DFT results

With optB86b-vdW+U, we obtain for Ba2GaAl in R3m a density of states within about 0.2 eV of the Fermi energy of 0.706 states/eV per atom.

Calculations on LuAlTa₂O₈ in Imm2 with DFT (PBEsol) yield an atomic volume of 11 A^3/atom.

With SevenNet-l3i5+D3(BJ) (machine-learned potential), we obtain for SrMg₂Bi₂ in I4/mmm (+1% biaxial strain in the (001) plane) an energy relative to the unstrained structure of 0.991 meV per atom and a mean in-plane normal stress in the tension-positive convention of 0.508 GPa.

With HSE06 hybrid DFT, we obtain for BeO in P42/mnm (-2% biaxial strain in the (110) plane) a computed band gap of 9.3 eV. In experiments on unstrained BeO (wurtzite, P63mc), the band gap is 10.6 eV.